Task: estimate the Tersoff (force field) result for cubic AsGa (+4.5% uniaxial deformation along [001], cell otherwise fixed).
Answer: strain energy per atom 16.95 meV/atom and applied uniaxial stress (σ > 0 for tension) 5.225 GPa

Task: estimate the HSE06 result for Cd3Hg2S8Zn3 in #156 (ε_biax = -1% in the (0001) plane).
Answer: a 3.996 Å, unit-cell edge length c 26.83 Å, calculated density 5.330 g cm⁻³, mean nearest-neighbor separation 2.439 Å, minimum distance from Cd to its nearest neighbors 2.506 Å and distance from Cd to its farthest first-shell neighbor 2.536 Å

Q: What does SOGGA give for LiBa2NbO6 in Fm-3m?
A: The minimum optical phonon frequency ω_min at the Γ point (imaginary modes negative) is 108.8 1/cm.

Task: estimate the DD-RSH-CAM result for chalcopyrite ZnSiAs2 in I-42d.
Answer: theoretical Eg 1.73 eV
In the lab, it shows a band gap of 1.7 eV.

Task: estimate the r2SCAN result for LaAu2Ge2 in I4/mmm.
Answer: DOS near EF (about ±0.2 eV) 0.275 states/eV per atom, polarization-averaged intraband plasma energy 4.928 eV, in-plane Drude plasma frequency 4.742 eV, c-axis Drude plasma frequency 5.279 eV, (ρλ)_avg over directions 17.48 10⁻¹⁶ Ω m² and ρ0λ within the basal plane 19.23 10⁻¹⁶ Ω m²

Task: estimate the PBEsol+SOC result for MnNaSb in #129 (ε_[100] = -1.5%, uniaxial).
Answer: largest atomic spin magnetic moment 4.007 μB and highest atom-resolved orbital moment mL in absolute value 0.039 μB
In the lab, unstrained MnNaSb (P4/nmm) shows an ordered moment of 4.08 μB (for Mn, at 24 K, by neutron diffraction).

Task: estimate the WC result for FeSi2 in Fm-3m (+2.4% biaxial strain in the (001) plane).
Answer: average volume per atom 13.0 Å³ per atom
When unstrained FeSi2 (P4/mmm) is measured, the volume is 12.88 Å³/atom (diffraction).

Task: estimate the HSE06 result for BaCu2 in #227.
Answer: DOS near EF (about ±0.2 eV) 0.246 states/eV per atom

Task: estimate the PBEsol result for Ni2PdTi2 in #12.
Answer: E_f -0.44 eV per atom

Q: What does r2SCAN give for CaSn2 in #227?
A: The average volume per atom is 28.7 Å³ per atom.

Q: What does PET-OMat-S (machine-learned potential) give for CaBi2O6 in P-31m?
A: The Voigt–Reuss–Hill shear modulus is 36.92 GPa, the E_Hill is 95.78 GPa, the second-order elastic constant C11 is 174.3 GPa, the second-order elastic constant C12 is 86.82 GPa, the second-order elastic constant C13 is 44.87 GPa and the second-order elastic constant C33 is 81.19 GPa.

Q: What does PBEsol give for In3MgZr2 in #123?
A: The DOS near EF (about ±0.4 eV) is 0.569 states/eV per atom and the highest Γ-point phonon frequency of the simulation cell is 226.0 1/cm.

Q: What does r2SCAN+SOC give for Ca2Pt3Ag in R-3m (on the lattice of Ca2Pt3Cu)?
A: The DOS near EF (about ±0.2 eV) is 0.550 states/eV per atom.

Task: estimate the PBEsol result for Sr2GaO3H in I4mm.
Answer: minimum optical phonon frequency ω_min at the Γ point (imaginary modes negative) 112.1 1/cm, average high-frequency dielectric constant 4.184, direction-averaged n(0) 2.046 and birefringence n∥ − n⊥ relative to the optic axis 0.002

Task: estimate the PBEsol result for CuInLa2Si2 in #187 (remark: doubtful: two programs disagree under PBEsol).
Answer: ρλ figure of merit for c-axis transport 51.72 10⁻¹⁶ Ω m²

Task: estimate the PET-MAD-S 1.6 (machine-learned potential) result for At2CsFr in #123.
Answer: energy of mixing ΔE_mix (reference states: FrAt and CsAt, both in space group Pm-3m) -12.29 meV/atom